DFT results

formula  symmetry  case  theory  remark  result  experiment
Sc3In3Ga2N8  Cm  neutral In vacancy (site 2 of 3), 48-atom cell, from the pure elements  MACE-MPA-0+D3(BJ) (machine-learned potential)  -  defect formation energy 2.11 eV  -
orthorhombic AlInPAs(010) slab  Pmm2  10.2-Å-thick slab  PET-OMat-S (machine-learned potential)  -  surface energy 0.65 J/m^2  -
Mo4SSe3Te4  P1  -  r²SCAN+rVV10  -  unit-cell edge length a 3.402 Å; lattice parameter b 5.880 Å; c 14.08 Å  -
orthorhombic AlPd5Pt2  Pbam  neutral Pd antisite on the Al site, vs. pure elements, 32 atoms/cell  r²SCAN  -  defect formation energy 2.63 eV  -
monoclinic Pt3CaP  Pm  neutral Pt antisite on the Ca site, vs. pure elements, 30 atoms/cell  GGA-PBEsol  -  defect formation energy 3.30 eV  -
hexagonal HfK2H6  P-62m  -  HSE  -  computed maximum gap around the Fermi energy 4.867 eV; computed highest occupied to lowest unoccupied eigenvalue gap 4.867 eV  -
tetragonal AuPd2Cr  P4/mmm  Pt atom occupying an Au lattice site, 1-in-8 replacement  GGA-PBEsol  -  average DOS within approximately ±0.4 eV of the Fermi level 0.947 states/eV per atom; spin polarization P close to the Fermi level 71.05 %; total magnetization of the cell 25.24 μB; largest on-site spin moment 3.128 μB  -
Zr6FeCo5  Cmmm  (010) surface, 6.7 Å film  HISS  doubtful: it includes the strain energy of another functional's geometry  surface energy 2.18 J/m^2  -
orthorhombic Mn2CrSrF8  Cmmm  -  r²SCAN+rVV10  not the ground state  volume per atom 14.4 Å³ per atom  -
cubic CdMgRb2F6  Fm-3m  -  SevenNet-l3i5 (machine-learned potential)  without LO-TO splitting  highest-frequency Γ mode without LO–TO splitting 471 cm-1  -
orthorhombic Cr2B(010) slab  -  7.3-Å-thick slab  HSE  -  computed electronic band gap 0.00 eV  bulk Cr2B (Fddd): band gap 0 eV (a metal, no gap)
wadsleyite (Mg2SiO4)  Imma  Ni atom occupying a Si lattice site, 1-in-4 replacement  r²SCAN  -  unit-cell edge length a 5.734 Å; lattice parameter b 11.55 Å; c 8.262 Å; average bond length at the dopant site (4 nearest neighbors) 1.814 Å; volume change per atom 2.129 %  -
trigonal Sn3GeSi8  P3m1  C atom occupying a Si lattice site (site 6 of 8), 1-in-24 replacement  HSE  doubtful: the run may have ended in a false, metastable or unconverged electronic or spin state  computed maximum gap around the Fermi energy 0.230 eV; computed highest occupied to lowest unoccupied eigenvalue gap 0.230 eV  -
tetragonal AlIn2Zr3  P4/mmm  Tl atom occupying an Al lattice site, 1-in-4 replacement  PET-OMat-S (machine-learned potential)  -  substitution energy E_sub 1.03 eV  -
monoclinic WZn2O4(001) slab  C2/c  4.3-Å-thick slab  HISS  doubtful: the cells may differ in a second way, such as a distortion that only some of them made, so their differences needn't come from the stated change  EA 3.76 eV  -
orthorhombic Ca2CdAsBi  Cmc21  -  GGA-PBEsol  -  bulk modulus B_0 40 GPa  -
PbSi3  P-4m2  In substituting for Pb, 1 in 8  GGA-PBEsol  -  average DOS within approximately ±0.4 eV of the Fermi level 0.196 states/eV per atom  -
MoTlOI4  C2  sheet, 2 layers  rVV10  not the ground state  magnetization M 0.14 μB per atom  -
hexagonal GaMg2  P63/mmc  In atom occupying a Mg lattice site, 1-in-36 replacement  MS0  doubtful: it includes the strain energy of another functional's geometry  substitution energy E_sub -0.22 eV  -
monoclinic RhInBr6  C2  two-dimensional crystal, 1 ML  MACE-MPA-0+D3(BJ) (machine-learned potential)  -  E_f -0.88 eV per atom  -
rhombohedral AgLaSeTe  R-3m  -  r²SCAN  -  direction-averaged hole mass m_h (harmonic mean) 0.767 m_0  -
trigonal U3O8  P-31m  -  SevenNet-l3i5 (machine-learned potential)  -  volume per atom 13.8 Å³ per atom  volume 15.12 Å³/atom (diffraction)
monoclinic Zn3NiPt(010) slab  C2/c  13.6-Å-thick slab  r²SCAN  -  surface energy 1.05 J/m^2  -
orthorhombic PtY2Si(010) slab  Amm2  7.9-Å-thick slab  r²SCAN  -  surface energy 1.41 J/m^2  -
rhombohedral NiCoTaSi3  R3m  In atom occupying a Si lattice site (next to 3 Co and 1 Ni), 1-in-12 replacement  r²SCAN+SOC  -  average DOS within approximately ±0.4 eV of the Fermi level 0.200 states/eV per atom  -
tetragonal Al3ZnRu2(101) slab  P4/mmm  5.8-Å-thick slab  HSE  -  computed electronic band gap 0.00 eV  -
trigonal ZnCuRhY3Mg3  P3  -  r²SCAN  -  unit-cell edge length a 7.578 Å; c 3.906 Å  -
Zr6PtPd  Pm-3  neutral Pd-on-Zr antisite, 32-atom cell, from the pure elements  PET-MAD-S 1.6 (machine-learned potential)  -  defect formation energy -0.74 eV  -
cubic Ga2CoIr  Fm-3m  neutral Ir antisite on the Co site, supercell of 32 atoms  GGA-PBEsol  doubtful  total magnetization of the cell 1.967 μB  -
Pt2B  Pnnm  (010) surface, 13.9 Å film  GGA-PBEsol  doubtful  average DOS within approximately ±0.2 eV of the Fermi level 0.294 states/eV per atom  -
Sc6Zn5Sn  Cmmm  (010) surface, 14.2 Å film  r²SCAN+rVV10  -  average DOS within approximately ±0.2 eV of the Fermi level 0.958 states/eV per atom  -
tetragonal BiPd5Se2  I4/mmm  two-dimensional crystal, 1 ML  r²SCAN-L  -  E_vac − E_F 4.69 eV  -